Q: What does r2SCAN meta-GGA give for tetragonal YSn2N3 [I4/mmm]?
A: The volume is 14.4 Å³/atom.

Q: What does r2SCAN meta-GGA give for rhombohedral LaLuP2 [R-3m] (P2/m chemical order, 50% hetero-pairs)?
A: The volume is 24.4 Å³/atom.

Q: What does PET-OMat-S (machine-learned potential) give for tetragonal EuAg2Si2 [I4/mmm] ((110) plane strained biaxially by -1.6%)?
A: The volume is 19.4 Å³/atom.
Measurements on unstrained EuAg2Si2 (I4/mmm) find a volume of 19.48 Å³/atom (diffraction).

Q: What does r2SCAN meta-GGA give for monoclinic Ru4NiAl5 [C2/m] (ε_[010] = -3%, uniaxial)?
A: The volume is 12.8 Å³/atom.

Task: estimate the PET-MAD-S 1.6 (machine-learned potential) result for monoclinic Ag2CO3 [P2_1/m] (ε_[100] = -0.75%, uniaxial).
Answer: volume 12.5 Å³/atom
In experiments on unstrained Ag2CO3 (P21/m), the volume is 12.57 Å³/atom (diffraction).

Task: estimate the rVV10 result for C26H16S2 [P2/c].
Answer: volume 10.2 Å³/atom
When it is measured, the volume is 10.57 Å³/atom (173 K, diffraction).

Task: estimate the PET-OMAD-S (machine-learned potential) result for cubic LiZrRhGe [F-43m].
Answer: volume 14.8 Å³/atom

Task: estimate the PET-OMat-S (machine-learned potential) result for tetragonal InSe [I4/mmm] ((001) plane strained biaxially by -0.5%).
Answer: volume 25.5 Å³/atom

Task: estimate the r2SCAN meta-GGA result for RbSbV2O6 [I-42m].
Answer: volume 11.4 Å³/atom

Task: estimate the HSE06 hybrid DFT result for trigonal Fe3Co3Pt4 [P3m1].
Answer: volume 13.8 Å³/atom

Task: estimate the DFT (PBEsol) result for tetragonal Nb3ZnIn2 [P4/mmm] (under 12 GPa pressure).
Answer: volume 16.6 Å³/atom

Task: estimate the MACE-MPA-0 (machine-learned potential) result for Na2CdPbO4 [P2/m].
Answer: volume 13.8 Å³/atom

Q: What does DFT-LDA give for triclinic C20Br14N4 [P-1] (under 3 GPa pressure)?
A: The volume is 15.8 Å³/atom.

Task: estimate the r2SCAN meta-GGA result for monoclinic La2Ru2CPb2 [C2/m] (under 1 GPa pressure).
Answer: volume 22.8 Å³/atom

Task: estimate the LAK result for CrCu3 [Pm-3m] (remark: not the ground state).
Answer: volume 13.2 Å³/atom

Task: estimate the MACE-MPA-0 (machine-learned potential) result for cubic MnS2 [Fd-3m].
Answer: volume 18.8 Å³/atom
Measurements on MnS2 (Pa-3) find a volume of 18.76 Å³/atom (diffraction).

Q: What does r2SCAN meta-GGA give for orthorhombic FeCoMn [Pnma]?
A: The volume is 10.0 Å³/atom.

Task: estimate the vdW-DF2 result for tetragonal Ta4Ir [I4/m].
Answer: volume 18.2 Å³/atom

Q: What does PET-OMAD-S (machine-learned potential) give for D0a NbNi3 (ε_[100] = -2%, uniaxial)?
A: The volume is 11.8 Å³/atom.
Measurements on unstrained NbNi3 (Pmmn) find a volume of 12.32 Å³/atom (diffraction).

Task: estimate the DFT (PBEsol) result for monoclinic CoCu2Al4 [C2/m] ((001) plane strained biaxially by +2%).
Answer: volume 13.4 Å³/atom

Q: What does r2SCAN meta-GGA give for trigonal TaMo2Si3C6 [P3m1]?
A: The volume is 11.8 Å³/atom.

Q: What does PET-OMat-S (machine-learned potential) give for cubic Cs2AgRhCl6 [Fm-3m]?
A: The volume is 27.5 Å³/atom.

Task: estimate the DFT (PBEsol) result for Sr3LiPd3 [Cmcm].
Answer: volume 24.4 Å³/atom

Task: estimate the r2SCAN meta-GGA result for cubic LiBa2RuO6 [Fm-3m].
Answer: volume 13.1 Å³/atom